First-principles data

Within GGA-PBEsol, beta-Co (remark: doubtful) is found to have a second-order elastic constant C12 of 196.6 GPa, a Poisson's ratio νH in the Hill approximation of 0.292 and an isotropic aggregate VP of 6.536 km/s. As measured, it has a C12 of 160 GPa (298 K) and a Poisson's ratio of 0.337 (β (fcc), 298 K). As measured, Co (P63/mmc) has a longitudinal speed of sound of 5.73 km/s (polycrystal). gamma-Ni was studied in GGA-PBEsol, where its second-order elastic constant C12 equals 186.6 GPa, its second-order elastic constant C44 equals 149.3 GPa and its maximum local spin moment equals 0.701 μB. When it is measured, the C12 is 154.9 GPa (fcc, 298 K), the C44 is 124.7 GPa (cubic, single crystal, 298 K) and the ordered moment is 0.6 μB (for Ni, reduced to saturation at 0 K).